GaAuSe2 (space group I-42d)
functional: vdW-DF3-opt2
formation energy: -0.3 eV/atom

NbHf2Te6 (space group P-31m)
functional: PET-OMat-S (machine-learned potential)
remark: doubtful: it includes the strain energy of another functional's geometry
energy of mixing from HfTe2 and NbTe2 in the P-3m1 structure: 26.08 meV/atom

ordered Cd0.75Hg0.25S0.5Te0.5 (space group P3m1), +2% [0001] uniaxial strain, lateral dimensions fixed
functional: HSEsol
computed band gap: 0.4 eV

InAg2Ti (space group P4mm)
functional: SCAN
formation energy: -0.1 eV/atom

Bi2O2Se (space group I4/mmm), under uniaxial strain of +0.5% in the [100] direction
functional: GGA-PBEsol
lowest optical phonon at the zone centre (negative if imaginary): 49.62 cm⁻¹
mean lattice thermal conductivity at 300 K: 2.530 W/(m K)
lattice thermal conductivity across the c axis at 300 K: 3.028 W/(m K)
lattice thermal conductivity along the c axis at 300 K: 1.534 W/(m K)
mean lattice thermal conductivity at 300 K with a single isotope of each element: 2.547 W/(m K)
lab value: unstrained Bi2O2Se (I4/mmm): thermal conductivity = 1 W/(m K) (polycrystal, 295 K, measured total); unstrained Bi2O2Se (I4/mmm): thermal conductivity = 1.74 W/(m K) (single crystal, in the basal plane, 300 K, frequency-domain thermoreflectance), thermal conductivity = 0.92 W/(m K) (single crystal, along c, 300 K, frequency-domain thermoreflectance)

Nb2SeS3 (space group P-3m1)
functional: DFT-LDA
density of states within about 0.4 eV of the Fermi level: 0.540 states/eV per atom

NiSrSeO6 (space group P312), in the SrNiTeO6 lattice
functional: r²SCAN
static dielectric constant: 12

LaYSeS (space group R3m)
functional: DFT-LDA
density of states within about 0.2 eV of the Fermi level: 0.445 states/eV per atom
mean Fermi velocity: 5.240 10⁵ m/s

B5Bi2As2Sb (space group R3m)
functional: r²SCAN
remark: doubtful
electron effective mass: 0.30 m_e

Ag3PO4 (space group P-3m1), under uniaxial strain of +1% in the [11-20] direction
functional: DFT-LDA
computed smallest direct gap: 0.839 eV

InB3P4 (space group R3m), pressure: 10 GPa
functional: r²SCAN
lowest optical phonon at the zone centre (negative if imaginary): 37.82 cm⁻¹

InKCs2BrCl3 (space group Pm)
functional: DFT-LDA
remark: doubtful: it includes the strain energy of another functional's geometry
energy of mixing from Cs2KInBr4 and Cs2KInCl4 in the P2/m structure: 4.228 meV/atom

ZrTa2Rh9 (space group P-3m1)
functional: GGA-PBEsol
volume: 14 Å³/atom

Sr2PtH4 (space group I4/mmm)
functional: BEEF-vdW
remark: without LO-TO splitting
highest zone-center phonon: 1974 cm-1

RhYC2 (space group Amm2)
functional: PBEsol+DMFT
largest lasting moment of a d shell in the paramagnet: 0.000 μB
largest instantaneous moment of a d shell: 1.249 μB
mass enhancement of the quasiparticles: 1.046

Pt3NiCo2Sc6 (space group I4mm)
functional: r²SCAN
density of states within about 0.4 eV of the Fermi level: 0.466 states/eV per atom
spin polarisation near the Fermi level: 20.67 %
largest spin moment on one atom: 1.428 μB

InBrI2 (space group Cm)
functional: BEEF-vdW
computed band gap: 1.6 eV

FePb3SeTe3 (space group R3m)
functional: r²SCAN
remark: not the ground state
density: 7.851 g/cm³
mean distance to the nearest neighbour: 3.051 Å
lattice constant a: 4.378 Å
lattice constant c: 43.55 Å
mean distance from the Fe site to its 6 nearest neighbours: 2.917 Å

ZnCs2Cl4F (space group P4/mmm)
functional: HSE03
remark: doubtful: the cell and its end members may not have kept one structure
energy of mixing from Cs2ZnF5 and Cs2ZnCl5 in the P4/mmm structure: 8.116 meV/atom

Pb3HgTe4 (space group Cmmm)
functional: GFN1-xTB (tight binding)
remark: without LO-TO splitting
highest zone-center phonon: 161 cm-1

SnNiIn (space group P4/nmm)
functional: GGA-PBEsol
lowest optical phonon at the zone centre (negative if imaginary): 65.54 cm⁻¹
resistivity from phonons at 300 K (in the basal plane): 15.42 μΩ cm
resistivity from phonons at 300 K (along c): 17.79 μΩ cm
electron-phonon coupling constant λ: 0.365
electrons' mean free path at 300 K: 8.991 nm

Si3C (space group P3m1), pressure: 9 GPa
functional: HSE
remark: doubtful: the cell's symmetry or starting geometry may have kept it from a lower structure
volume: 13 Å³/atom

CrB4 (space group Immm), (001)-plane biaxial strain: +1.6%
functional: r²SCAN
lattice constant a: 2.894 Å
lattice constant b: 4.808 Å
lattice constant c: 5.446 Å
density: 4.174 g/cm³
mean distance to the nearest neighbour: 1.800 Å
shortest distance from B to its first shell of neighbours: 1.728 Å
lab value: CrB4 (Immm): a = 2.872, b = 4.748, c = 5.486 Å (293 K, diffraction, on the paper's own axes); unstrained CrB4 (orthorhombic, Pnnm): density = 4.25 g/cm³

AlRu2Si (space group Fm-3m), under uniaxial strain of +0.5% in the [110] direction
functional: HSE
density of states within about 0.2 eV of the Fermi level: 0.216 states/eV per atom
mean Fermi velocity: 10.46 10⁵ m/s
energy relative to the unstrained cell: 0.270 meV/atom
uniaxial stress, positive in tension: 1.522 GPa